Al4NPAs2 (#38) was studied in r2SCAN (remark: without LO-TO splitting), where its highest phonon wavenumber at q = 0 (without LO–TO splitting) equals 552 cm⁻¹.
Within PBEsol, K2LuTlI6 (#146) (remark: without LO-TO splitting) is found to have a highest phonon wavenumber at q = 0 (without LO–TO splitting) of 123 cm⁻¹.
Within PBEsol, Ag2Pt3Zn (P4/mmm) (remark: without LO-TO splitting) is found to have a highest phonon wavenumber at q = 0 (without LO–TO splitting) of 224 cm⁻¹.
Within MACE-MPA-0 (machine-learned potential), Pb4Ge3Si3 (Imm2) (remark: without LO-TO splitting) is found to have a highest phonon wavenumber at q = 0 (without LO–TO splitting) of 378 cm⁻¹.
RbLiSnCl6 (#149) ((0001) in-plane biaxial strain of -1.6%) was studied in HSE06 (remark: without LO-TO splitting), where its highest phonon wavenumber at q = 0 (without LO–TO splitting) equals 326 cm⁻¹.
Within r2SCAN, Cd2MgSTe2 (P3m1) (remark: without LO-TO splitting) is found to have a highest phonon wavenumber at q = 0 (without LO–TO splitting) of 286 cm⁻¹.
Within LDA, AuCuSb (#216) (using the AuSnSb cell parameters) (remark: without LO-TO splitting) is found to have a highest phonon wavenumber at q = 0 (without LO–TO splitting) of 91 cm⁻¹.
Ag8SF6 (R-3) (+1.5% biaxial strain in the (10-10) plane, other dimensions held) was studied in PBEsol (remark: without LO-TO splitting), where its highest phonon wavenumber at q = 0 (without LO–TO splitting) equals 351 cm⁻¹.
CsMg2Zn2As3 (#47) was studied in PBEsol (remark: without LO-TO splitting), where its highest phonon wavenumber at q = 0 (without LO–TO splitting) equals 300 cm⁻¹.
ScY4N5 (I4/m) was studied in r2SCAN (remark: without LO-TO splitting), where its highest phonon wavenumber at q = 0 (without LO–TO splitting) equals 513 cm⁻¹.
Within PBEsol, Cs2TiBr4Cl2 (#139) (remark: without LO-TO splitting) is found to have a highest phonon wavenumber at q = 0 (without LO–TO splitting) of 333 cm⁻¹.
Within LDA, manganese ditelluride (MnTe2) (#164) (remark: without LO-TO splitting) is found to have a highest phonon wavenumber at q = 0 (without LO–TO splitting) of 237 cm⁻¹. Experiment gives MnTe2 (Pa-3) a highest zone-centre phonon of 183 cm⁻¹ (single crystal, polarised Raman scattering).